First-principles data

With DFT (LDA), we obtain for fcc Co (magnetic ordering: ferromagnetic) a density of states within about 0.4 eV of the Fermi level of 1.134 states/eV per atom, a spin polarisation near the Fermi level of -55.73 % and a largest spin moment on one atom of 1.644 μB. Experiment gives Co (cubic close-packed (fcc), nanocrystalline, Fm-3m) an ordered moment of 1.8 μB (film, 21.6 nm, for Co, 300 K, SQUID magnetometry).